Computed values

Sc3CuGa2AlGe2 in Amm2; r2SCAN meta-GGA; V/N: 17.1 Å^3/atom
intermetallic MgCuZn2 in I-4m2, #119; SOGGA11; V/N: 16.0 Å^3/atom
HfSiO4 in I41/amd, #141, +2% (100) biaxial strain; DFT-LDA; V/N: 10.9 Å^3/atom; vs observed: unstrained HfSiO4 (I41/amd): volume 10.73 Å³/atom (diffraction)
ScAuO2 in R-3m; SCAN+rVV10; V/N: 13.7 Å^3/atom